Simulation summary

With DFT-PBE, we obtain for RuCo4Si10 in R-3m a volume per atom of 13.3 A^3/atom. Calculations on TaNbN$_{2}$ in P-6m2 with DFT-PBEsol yield a volume per atom of 10.4 A^3/atom. Measurements on unstrained Fe2TiO5 (C2/c) find a volume of 10.43 Å³/atom (diffraction). Calculations on Fe$_{2}$TiO$_{5}$ in Cmc2$_{1}$ (-1.5% uniaxial strain along [100]) with DFT-PBE yield a volume per atom of 11.7 A^3/atom. Calculations on W$_{6}$GaAl in Pm-3 with MACE-MPA-0 (machine-learned potential) yield a volume per atom of 15.5 A^3/atom. Calculations on InAl$_{3}$P$_{4}$ in Pm (at 1.5 GPa) with DFT-PBEsol yield a volume per atom of 21.2 A^3/atom. With DFT (LDA), we obtain for MgNbO$_{3}$ in Pm-3m a volume per atom of 12.5 A^3/atom. With PET-OMAD-S (machine-learned potential), we obtain for PtNiSi$_{2}$ in Pmc2$_{1}$ a volume per atom of 13.3 A^3/atom. In the lab, Ag3Sb (Pmm2) shows a volume of 18.93 Å³/atom (diffraction). With SevenNet-l3i5 (machine-learned potential), we obtain for Ag$_{3}$Sb in Pm-3m a volume per atom of 20.0 A^3/atom. Calculations on Zn$_{6}$SSe$_{3}$Te$_{2}$ in P3m1 with PET-OMat-S (machine-learned potential) yield a volume per atom of 25.0 A^3/atom. Experiment gives Pt3Ga (P4/mbm) a volume of 14.76 Å³/atom (diffraction). Calculations on L12 Pt$_{3}$Ga with PET-OMat-S (machine-learned potential) yield a volume per atom of 15.3 A^3/atom. Calculations on Hf$_{3}$Mo$_{3}$Sn$_{2}$ in R32 (+1.2% biaxial strain in the (11-20) plane) with DFT-PBEsol yield a volume per atom of 18.5 A^3/atom. With EAM (force field), we obtain for FePt2Ni4 in R-3m (-1.6% biaxial strain in the (0001) plane) a volume per atom of 11.7 A^3/atom. Calculations on SnSi$_{7}$ in Cm with GFN1-xTB (tight binding) yield a volume per atom of 23.0 A^3/atom. Calculations on GeSiC$_{2}$ in P-6m2 (at 8 GPa) with revPBE+D3(BJ) yield a volume per atom of 12.5 A^3/atom. Calculations on RuFeAl$_{2}$ in P4/mmm (at 6 GPa) with SevenNet-0 (machine-learned potential) yield a volume per atom of 12.4 A^3/atom. With PBE+D3(BJ), we obtain for InGaSSe in P-3m1 a volume per atom of 25.2 A^3/atom.